Calculated properties

SrAgSb (P-6m2)
functional: PBEsol
elastic constant C33: 57.58 GPa
elastic constant C44: 24.13 GPa
Poisson's ratio (Hill average): 0.251
longitudinal speed of sound in a polycrystal: 3.766 km/s
transverse speed of sound in a polycrystal: 2.170 km/s
elastic Debye temperature: 236.7 K
lab value: SrAgSb (P63/mmc): longitudinal speed of sound = 3.803 km/s (polycrystal, 295 K, ultrasonic pulse), transverse speed of sound = 2.236 km/s (polycrystal, 295 K, ultrasonic pulse), Debye temperature = 243 K (polycrystal, from elastic constants, from room-temperature ultrasonic sound velocities)